Crystal; Space group; Case; Functional; Remark; Result; lab value
AsBa2LaO6; Fm-3m; elements: metals; GGA-PBEsol; -; lowest E_f (antisite pair) 1.96 eV; -
In2NSr4; I4_1/amd; -; r2SCAN+rVV10; -; "modulus of elasticity in shear 27 GPa; modulus of elasticity in tension 65 GPa"; -
B2O3; R-3c; -; r²SCAN; -; V/N 13 Å³/atom; B2O3 (P3121): volume 9.05 Å³/atom (diffraction)
InN4PZn2; Pmn2_1; -; r²SCAN; -; "modulus of elasticity in shear 89 GPa; modulus of elasticity in tension 229 GPa"; -
CeGaNi2; Pnma; -; r2SCAN+rVV10; -; "mass per unit volume 8.44 g/cm^3; energy above the convex hull of competing phases 46 meV atom⁻¹; E_coh per atom 4.77 eV per atom; DOS at EF 0.66 per eV per atom"; -
K2SnSe3; P-1; -; r2SCAN+rVV10; -; magnetization M 0.0 Bohr magnetons per atom; -
Ba2PtSn6; Amm2; -; r2SCAN+rVV10; -; "modulus of elasticity in shear 25 GPa; modulus of elasticity in tension 64 GPa"; -
NaPrTe2; Fd-3m; -; HSE; 4f levels left out; calculated energy gap 1.6 eV; -